First-principles data

Task: estimate the DFT (LDA) result for AlBN2 (space group P-4m2).
Answer: volume 7.9 A^3/atom

Task: estimate the rev-vdW-DF2+U result for AgAuO2 (space group Pmna).
Answer: volume 14.8 A^3/atom

Task: estimate the DFT-PBEsol result for Ba3La4S9 (space group R3).
Answer: volume 31.1 A^3/atom

Task: estimate the MACE-MPA-0 (machine-learned potential) result for BeOsGe (space group I4mm).
Answer: volume 12.2 A^3/atom

Q: What does DFT-PBEsol give for SrSc2O4 (space group P21/m)?
A: The volume is 13.6 A^3/atom.

Task: estimate the r2SCAN+D4 result for OZn.
Answer: volume 11.8 A^3/atom
Experiment gives it a volume of 11.80 Å³/atom (diffraction).

Task: estimate the vdW-DF-cx result for In3BP4 (space group R3m).
Answer: volume 22.6 A^3/atom

Q: What does SevenNet-0 (machine-learned potential) give for Sn3Si7 (space group I-4m2) (-0.5% biaxial strain in the (001) plane)?
A: The volume is 23.9 A^3/atom.

Task: estimate the DFT (LDA) result for P2RuW (space group P63/mmc).
Answer: volume 13.9 A^3/atom

Q: What does DFT-HSE06 give for F8InPd2 (space group C2/m) (-1% [010] uniaxial strain)?
A: The volume is 14.2 A^3/atom.

Q: What does DFT-HSE06 give for SrGe2Te3 (space group P-3m1)?
A: The volume is 30.2 A^3/atom.

Task: estimate the DFT (LDA) result for Sr2SeTe (space group R-3m).
Answer: volume 31.6 A^3/atom

Q: What does PET-OMAD-S (machine-learned potential) give for CdS6Sn5 (space group C2/m)?
A: The volume is 23.0 A^3/atom.

Task: estimate the optB86b-vdW result for TaCo2As2 (space group P-3m1).
Answer: volume 14.8 A^3/atom

Q: What does DFT-PBEsol give for Ba3MgO (space group Pm-3m)?
A: The volume is 33.2 A^3/atom.

Q: What does r2SCAN+rVV10 give for AsBiLu2O8 (space group C2)?
A: The volume is 11.9 A^3/atom.